Simulation summary

## Sn₄C₃Ge (P3m1, No. 156), -1.5% biaxial strain parallel to (112̄0)
DFT-PBEsol results
DOS within ~0.2 eV of E_F: 0.220 states/eV per atom
energy difference ΔE with respect to the unstrained lattice: 3.828 meV/atom
direction-averaged in-plane stress σ_ip (positive for tension): -2.182 GPa

## RuVO₄ (Cmmm, No. 65), -0.5% biaxial strain parallel to (001)
DFT-PBEsol results
DOS within ~0.2 eV of E_F: 0.586 states/eV per atom
energy difference ΔE with respect to the unstrained lattice: 0.851 meV/atom
direction-averaged in-plane stress σ_ip (positive for tension): -2.243 GPa

## SnSeTe, freestanding sheet
DFT-PBE results
DOS within ~0.2 eV of E_F: 0.379 states/eV per atom

## Ni₂TaSi (P4mm, No. 99)
DFT-PBE results
DOS within ~0.2 eV of E_F: 0.743 states/eV per atom
average Fermi velocity: 3.544 10⁵ m/s
isotropic shear modulus μ (Hill approximation): 39.64 GPa
isotropic Young's modulus in the Voigt–Reuss–Hill (VRH) scheme: 111.5 GPa
Poisson's ratio (Voigt–Reuss–Hill average): 0.406
longitudinal wave velocity of the polycrystalline aggregate: 4.874 km s⁻¹

## C15b Be₅Au
DFT (LDA) results
DOS within ~0.2 eV of E_F: 0.156 states/eV per atom

## Pt₃Zn₃Ge₂ (Pm, No. 6), -0.8% biaxial strain parallel to (001)
DFT-PBEsol results
DOS within ~0.2 eV of E_F: 0.317 states/eV per atom
energy difference ΔE with respect to the unstrained lattice: 0.592 meV/atom
direction-averaged in-plane stress σ_ip (positive for tension): -0.778 GPa

## Ga₂SbBr (P6̄m2, No. 187)
r²SCAN+rVV10 results
DOS within ~0.2 eV of E_F: 0.205 states/eV per atom

## Ni₃Fe (Pmmn, No. 59), shear strain of +1.5% between the [100] and [001] directions
PW91 results
DOS within ~0.2 eV of E_F: 0.850 states/eV per atom
spin polarization around the Fermi energy: -62.69 %
largest single-site spin moment (m_max): 2.736 Bohr magnetons
measured: unstrained Ni3Fe (Pm-3m): ordered moment 2.75 μB (for Fe, neutron diffraction)

## ScBN₂ (R3̄m, No. 166)
vdW-DF-cx results
remark: doubtful
DOS within ~0.2 eV of E_F: 0.156 states/eV per atom

## BaCu₃Ga₄ (P4/mmm, No. 123), +1.5% (001) biaxial strain, out-of-plane dimension fixed
DFT-PBE results
DOS within ~0.2 eV of E_F: 0.456 states/eV per atom
energy difference ΔE with respect to the unstrained lattice: 3.347 meV/atom
direction-averaged in-plane stress σ_ip (positive for tension): 1.794 GPa

## ZnSnN2 (P-6m2)
DFT (LDA) results
DOS within ~0.2 eV of E_F: 0.288 states/eV per atom

## InGaNAs (Pmm2, No. 25), -3% (100) biaxial strain, out-of-plane dimension fixed
DFT (LDA) results
DOS within ~0.2 eV of E_F: 0.196 states/eV per atom
average Fermi velocity: 4.406 10⁵ m/s

## ordered Zr₀.₂Ti₀.₈N (C2/m, No. 12)
DFT-r2SCAN results
DOS within ~0.2 eV of E_F: 0.397 states/eV per atom

## ZrSi (Cmmm, No. 65)
DFT-r2SCAN results
DOS within ~0.2 eV of E_F: 0.404 states/eV per atom
average Fermi velocity: 4.788 10⁵ m/s

## ZrSnSe4, sheet, +1% uniaxial strain along a shortest lattice vector, other dimensions held
DFT-PBEsol results
DOS within ~0.2 eV of E_F: 0.206 states/eV per atom
energy difference ΔE with respect to the unstrained lattice: 0.622 meV/atom
in-plane uniaxial stress (+ tensile, − compressive): 0.521 N/m

## Pt₄Co₂Ge₃ (Amm2, No. 38)
DFT-PBEsol results
DOS within ~0.2 eV of E_F: 0.680 states/eV per atom
spin polarization around the Fermi energy: -42.61 %
largest single-site spin moment (m_max): 0.789 Bohr magnetons